Calculated properties

IrSe2 in #12 by PET-OMat-S (machine-learned potential) → formation enthalpy -0.30 eV per atom
HfGeO4 in I41/a, V substituting for Hf, 1 in 4 by DFT (PBEsol) → cell spin magnetic moment 1 μB, maximum site-projected spin moment 0.996 μB
LuTaO4 in #13 by DFT (PBE) → calculated E_gap 4.34 eV
InGa2AlO6 in #146, Pb replacing Al (Pb(Al)), 1 in 4 by r2SCAN meta-GGA → lattice parameter a 5.156 angstrom, c 13.69 angstrom, average distance from the impurity site to the 6 nearest atoms 2.266 angstrom, atomic volume change ΔΩ/Ω0 3.718 %
ScAlO3 in #161 by DFT (PBE) → lattice parameter a 5.106 angstrom, c 13.34 angstrom, theoretical density 3.969 g/cc, average nearest-neighbour interatomic distance 1.927 angstrom, closest atom–atom distance 1.891 angstrom [measured: ScAlO3 (perovskite, Pnma): density = 4.28 g/cm³]
Sc2AlInO6 in #8 by MACE-MPA-0 (machine-learned potential) → formation enthalpy -2.95 eV per atom
MnP-type PdGe(001) surface in #62, 6.3 Å film by DFT (PBE) → average nearest-neighbour interatomic distance 2.511 angstrom, film thickness (nucleus to nucleus) 5.154 angstrom, closest atom–atom distance 2.508 angstrom
Cd3In2GeO8 in Cm by r2SCAN meta-GGA (remark: doubtful: it includes the strain energy of another functional's geometry) → formation enthalpy -1.54 eV per atom
KNa2N9 in C2/m by DFT (PBEsol) → hole effective mass (harmonic mean over directions) 2.313 mₑ, polycrystalline shear modulus in the Voigt-Reuss-Hill approximation 5.66 GPa, isotropic Young's modulus in the Voigt–Reuss–Hill (VRH) scheme 15.69 GPa, largest normal-mode wavenumber at the simulation cell's Brillouin-zone center 2234 1/cm, E_mix (ref. NaN3 and KN3, both C2/m) 4.260 meV atom⁻¹, Hill-averaged Poisson ratio 0.387
BaSrCu4O4 in #119 by DFT (PBEsol) (remark: doubtful) → hole effective mass (harmonic mean over directions) 1.160 mₑ
Li16Nb2N8O in #148, neutral vacant Li site (Va(Li)) (next to 5 Li and 4 N), 27-atom cell by AM05 → cell spin magnetic moment 1 μB, maximum site-projected spin moment 0.227 μB
LiZnSb(11-20) surface in #186, 4.3 Å film by DFT-LDA → average nearest-neighbour interatomic distance 2.576 angstrom, film thickness (nucleus to nucleus) 2.501 angstrom, closest atom–atom distance 2.574 angstrom
stishovite (SiO2), neutral vacant O site (Va(O)), 24-atom cell by HSEsol → calculated widest band gap in the vicinity of the Fermi level 4.924 eV, calculated highest occupied to lowest unoccupied eigenvalue gap 4.924 eV [measured: undoped SiO2 (P42/mnm): optical gap = 8.75 eV (single crystal, 290 K, optical absorption threshold)]
CrOCl, sheet by DFT-LDA → ionisation energy 5.46 eV
α-Cr(001) surface, 5.6 Å film by DFT (PBEsol) (remark: doubtful) → WF 4.19 eV [measured: Cr (Im-3m): work function = 4.6 eV (average value)]
TaVTeSe7 in P1 by TPSS (remark: doubtful: it includes the strain energy of another functional's geometry) → formation enthalpy -0.45 eV per atom